Crystal, Symmetry, Method, Calculated band gap [eV], measured
RuSi4P4, P1, DFT-HSE06, 2.24, "optical gap 1.9 eV (at an unstated temperature, by diffuse reflectance)"